Lattice constant a: theory against experiment

### Ce2NBi (P4/nmm)
| source | value | notes |
|---|---|---|
| GGA-PBEsol | 4.611 Å | calculated |
| expt. | 4.755 Å | - |

### ZrNi4Zn (F-43m)
| source | value | notes |
|---|---|---|
| GGA-PBEsol | 6.683 Å | calculated |
| r²SCAN | 6.711 Å | calculated |
| expt. | 6.792 Å | powder, X-ray diffraction |

### CeRh3B (Pm-3m)
| source | value | notes |
|---|---|---|
| GGA-PBEsol | 4.178 Å | calculated |
| expt. | 4.176 Å | diffraction |

### DyCr4Al8 (I4/mmm)
| source | value | notes |
|---|---|---|
| GGA-PBE | 8.928 Å | calculated |
| expt. | 8.87 Å | CeMn4Al8 type |

### cubic GeTe
| source | value | notes |
|---|---|---|
| HSE | 5.954 Å | calculated |
| DFT-LDA | 5.863 Å | calculated |
| BLYP | 6.203 Å | calculated |
| GGA-PBEsol | 5.902 Å | calculated |
| GGA-PBE | 6.011 Å | calculated |
| r²SCAN+D3 | 5.938 Å | calculated |
| r²SCAN | 5.974 Å | calculated |
| revPBE+D3 | 5.881 Å | calculated |
| expt. | 6 Å | cubic rock-salt |

### NpCl4 (I41/amd)
| source | value | notes |
|---|---|---|
| GGA-PBEsol | 8.187 Å | calculated |
| expt. | 8.27 Å | tetragonal |
| expt. | 8.25 Å | ThCl4 type, body-centred tetragonal, X-ray diffraction |

### Mg2Ni3P (R-3m)
| source | value | notes |
|---|---|---|
| GGA-PBEsol | 4.921 Å | calculated |
| GGA-PBE | 4.989 Å | calculated |
| expt. | 4.971 Å | X-ray diffraction |

### Ca2Au2Pb (P4/mbm)
| source | value | notes |
|---|---|---|
| r²SCAN | 8.021 Å | calculated |
| GGA-PBEsol | 7.925 Å | calculated |
| DFT-LDA | 7.833 Å | calculated |
| expt. | 8.038 Å | 293 K, diffraction |

### rock-salt LuN
| source | value | notes |
|---|---|---|
| r²SCAN+D4 | 4.725 Å | calculated |
| HSE | 4.758 Å | calculated |
| r²SCAN | 4.75 Å | calculated |
| revPBE+D3 | 4.717 Å | calculated |
| DFT-LDA | 4.656 Å | calculated |
| PBE0 | 4.758 Å | calculated |
| GGA-PBEsol | 4.702 Å | calculated |
| rev-vdW-DF2 | 4.737 Å | calculated |
| expt. | 4.756 Å | rock salt |

### Sr2FeO4 (I4/mmm)
| source | value | notes |
|---|---|---|
| GGA-PBE | 3.868 Å | calculated |
| expt. | 3.863 Å | 300 K, synchrotron powder X-ray diffraction |

### LaRu4B4 (P42/n)
| source | value | notes |
|---|---|---|
| r²SCAN | 7.562 Å | calculated |
| expt. | 7.541 Å | single crystal, single-crystal diffraction |

### AlB2-type BaGa2 (P6/mmm)
| source | value | notes |
|---|---|---|
| r²SCAN | 4.41 Å | calculated |
| GGA-PBEsol | 4.373 Å | calculated |
| expt. | 4.432 Å | AlB2 type |
| expt. | 4.429 Å | AlB2 type |
| expt. | 4.432 Å | Guinier powder XRD |

### CsCl-type RhZn
| source | value | notes |
|---|---|---|
| GGA-PBEsol | 2.975 Å | calculated |
| r²SCAN | 2.985 Å | calculated |
| expt. | 3.009 Å | X-ray diffraction |

### delafossite AgAlO2 (R-3m)
| source | value | notes |
|---|---|---|
| GGA-PBEsol | 2.882 Å | calculated |
| GGA-PBE | 2.917 Å | calculated |
| DFT-LDA | 2.855 Å | calculated |
| r²SCAN | 2.879 Å | calculated |
| HSE | 2.888 Å | calculated |
| expt. | 2.89 Å | 3-layer polytype, powder |
| expt. | 2.887 Å | 3-layer polytype, powder XRD |

### LiCaFeF6 (P-31c)
| source | value | notes |
|---|---|---|
| PBE+U | 5.192 Å | calculated |
| expt. | 5.128 Å | LiCaAlF6 type |
| expt. | 5.13 Å | powder X-ray diffraction |

### Na3Ce2C4O12F (P63/mmc)
| source | value | notes |
|---|---|---|
| GGA-PBEsol | 5.059 Å | calculated |
| expt. | 5.061 Å | diffraction |